Computed values

compound  symmetry  case  functional  remark  m$_e$* [m₀]  experimental value
Y$_3$LuPt$_4$Sb$_4$  P$\bar{4}$3m, cubic  -  LDA  -  0.06  -
B1 AgCl  -  -  LDA  -  0.25  electron mass = 0.3988 m_e (cyclotron resonance)
NaNCO  R3m, rhombohedral  under biaxial strain of +1% in the (0001) plane  GLLB-SC  -  0.68  -
KAg$_3$Br$_4$  Pm$\bar{3}$m, cubic  -  PBE  -  0.22  -
antiperovskite Ca$_3$NSb  -  under biaxial strain of -3% in the (111) plane  PBE  doubtful: the gap is so narrow that the bands may be inverted  0.12  -
BaBr$_2$  Pnma, orthorhombic  constrained to the BaCl$_2$ lattice  SCAN  -  0.55  -
zinc-blende ZnSe  -  -2% strain applied along the [001] axis  LDA  -  0.08  unstrained ZnSe (cubic, F-43m): electron mass = 0.16 m_e
defect chalcopyrite ZnGa2Se4  I-4  -  PBE  -  0.13  -
beta-NaN$_3$  -  +2% strain applied along the [11$\bar{2}$0] axis  PBEsol+D3(BJ)  doubtful: the cells may differ in a second way, such as a distortion that only some of them made, so their differences needn't come from the stated change  1.05  -
perovskite KMgF$_3$  -  at 6 GPa  PBEsol  -  0.51  -
rock-salt LiCl  -  under biaxial strain of +2.4% in the (001) plane  LDA  -  0.46  -
GaBNP  P3m1  +3% biaxial strain in the (0001) plane  r²SCAN  -  0.23  -
BeZnS2  P3m1  -  PBEsol  -  0.46  -
Bi$_2$O$_2$Se  I4/mmm, tetragonal  (001)-plane biaxial strain: +2.25%, cell clamped out of plane  PBE  doubtful: the gap is so narrow that the bands may be inverted  0.15  unstrained Bi2O2Se (I4/mmm): electron mass = 0.13 m_e (in the basal plane, Shubnikov-de Haas oscillations)
ordered Rb$_{0.25}$Li$_{0.75}$I  Pm$\bar{3}$m, cubic  -  LDA  -  0.31  -
B$_2$PSb  P$\bar{4}$m2, tetragonal  at 6 GPa  LDA  -  0.31  -
zinc-blende CdTe  -  -  r²SCAN  -  0.09  electron mass = 0.11 m_e (density-of-states)
half-Heusler HfPtGe  F$\bar{4}$3m, cubic  -  PBE  -  1.00  -
TiSiC$_2$  P3m1, trigonal  +2% strain applied along the [0001] axis  PBEsol  doubtful  0.29  -
cubic CeO$_2$  -  under biaxial strain of +2.25% in the (001) plane  WC+SOC  doubtful  4.38  -
RbLuS$_2$  R$\bar{3}$m, rhombohedral  constrained to the KLuS$_2$ lattice  r²SCAN  -  0.48  -
GaAl2P3  I-4m2  +1.6% uniaxial strain along [001]  PBEsol  -  0.34  -
Al2GaN3  I4/mmm  -  rev-vdW-DF2  -  0.46  -
wurtzite GeC  P6$_3$mc, hexagonal  at 3 GPa  PBEsol  -  0.33  -
BAlP2  R3m  -  LDA  -  0.32  -
zinc-blende SiC  -  -  vdW-DF-cx  -  0.29  electron mass = 0.345 m_e (cubic, average mass at X valley)
Sc3AlN4  I4/mmm  -1% biaxial strain in the (001) plane  PBEsol  doubtful: the gap is so narrow that the bands may be inverted  0.19  -
anatase TiO2  I41/amd  -1% biaxial strain in the (001) plane  PBEsol  -  0.57  unstrained TiO2 (anatase, I41/amd): electron mass = 1 m_e (approximate)
Sr$_2$ZnN$_2$  I4/mmm, tetragonal  -  WC  -  0.31  -
LiAsO$_3$  R$\bar{3}$c, rhombohedral  -  PBE  -  0.43  -
half-Heusler TiNiSn  -  -  PBEsol  -  0.73  electron mass = 1.9 m_e (half-Heusler, polycrystal, 1.3e+19 carriers per cm³, 298 K, density-of-states, derived from Seebeck coefficient and carrier density, minor Ti6Sn5 and Sn phases, Seebeck and Hall)
α-quartz-type BeF$_2$  -  -  PBE  -  0.67  -